DFT results

PBE run on tetragonal Pd₅B in I4/mmm finished: lattice constant a = 3.113 Å, lattice constant c = 17.69 Å, density = 10.52 g/cm³, mean distance to the nearest neighbour = 2.266 Å, shortest distance from B to its first shell of neighbours = 1.976 Å, longest distance from B to its first shell of neighbours = 2.201 Å
PBE+D3(BJ) run on trigonal Sn₂TiS₃Se₃ in P3m1, (0001) plane strained biaxially by +2.4% finished: lattice constant a = 3.745 Å, lattice constant c = 17.17 Å, density = 4.923 g/cm³, mean distance to the nearest neighbour = 2.599 Å, shortest distance from S to its first shell of neighbours = 2.464 Å, longest distance from S to its first shell of neighbours = 2.610 Å
PBEsol run on Ni in Fm-3m finished: lattice constant a = 3.461 Å, density = 9.401 g/cm³, mean distance to the nearest neighbour = 2.448 Å, shortest distance from Ni to its first shell of neighbours = 2.448 Å, longest distance from Ni to its first shell of neighbours = 2.448 Å [measured: a = 3.52 Å (cubic, 300 K), density 8.9 g/cm³ (fcc, 298 K)]
PBEsol run on trigonal lutetium oxysulfide (Lu₂O₂S) in P3̄m1 finished: lattice constant a = 3.684 Å, lattice constant c = 6.436 Å, density = 9.088 g/cm³, mean distance to the nearest neighbour = 2.320 Å [measured: a = 3.709, c = 6.486 Å (La2O3 type), density 9.02 g/cm³ (hexagonal)]
PBEsol run on SnPbSi3Ge5 in P1 finished: lattice constant a = 5.804 Å, lattice constant b = 7.076 Å, lattice constant c = 7.108 Å, density = 5.283 g/cm³, mean distance to the nearest neighbour = 2.460 Å
PBEsol run on rhombohedral cadmium metastannate (CdSnO₃) in R32, pressure: 5 GPa finished: lattice constant a = 5.524 Å, lattice constant c = 14.17 Å, density = 7.426 g/cm³, mean distance to the nearest neighbour = 2.092 Å, mean distance from the Cd site to its 6 nearest neighbours = 2.296 Å [measured: CdSnO3 (perovskite type, Pnma) at ambient pressure: density 7.615 g/cm³ (X-ray cell volume)]
r2SCAN run on tetragonal chromium niobate (CrNbO₄) in I4̄m2, (001) plane strained biaxially by +2% finished: lattice constant a = 3.977 Å, lattice constant c = 9.288 Å, density = 4.722 g/cm³, mean distance to the nearest neighbour = 1.977 Å, shortest distance from Cr to its first shell of neighbours = 1.996 Å, longest distance from Cr to its first shell of neighbours = 2.022 Å
PBEsol run on orthorhombic ordered Cd₀.₅Zn₀.₅Mn₂O₄ in F222, (001) plane strained biaxially by +3% finished: lattice constant a = 8.255 Å, lattice constant b = 8.413 Å, lattice constant c = 9.143 Å, density = 5.497 g/cm³, mean distance to the nearest neighbour = 1.941 Å, shortest distance from O to its first shell of neighbours = 1.910 Å
PBE run on monoclinic BiNaO₂ in C2/c, uniaxially strained by -1.5% along [001] finished: lattice constant a = 7.341 Å, lattice constant b = 7.354 Å, lattice constant c = 5.893 Å, density = 6.852 g/cm³, mean distance to the nearest neighbour = 2.212 Å, shortest distance from Bi to its first shell of neighbours = 2.137 Å [measured: BiNaO2 (C2/c): a = 7.392, b = 7.255, c = 5.882 Å (diffraction, on the paper's own axes)]
PBEsol run on orthorhombic ordered AlAs₀.₅Sb₀.₅ in Pmn2₁, uniaxially strained by -1.5% along [010] finished: lattice constant a = 4.193 Å, lattice constant b = 8.273 Å, lattice constant c = 5.939 Å, density = 4.040 g/cm³, mean distance to the nearest neighbour = 2.502 Å, shortest distance from Sb to its first shell of neighbours = 2.634 Å
PBE+D3(BJ) run on NbWMo2S8 in P-6m2, at 0.5 GPa finished: lattice constant a = 3.181 Å, lattice constant c = 23.85 Å, density = 5.760 g/cm³, mean distance to the nearest neighbour = 2.415 Å, shortest distance from W to its first shell of neighbours = 2.412 Å, longest distance from W to its first shell of neighbours = 2.412 Å
PBE run on hexagonal La₃BaSb₃S in P6̄m2, pressure: 6 GPa finished: lattice constant a = 5.301 Å, lattice constant c = 11.68 Å, density = 5.558 g/cm³, mean distance to the nearest neighbour = 2.941 Å, shortest distance from S to its first shell of neighbours = 2.737 Å, longest distance from S to its first shell of neighbours = 3.061 Å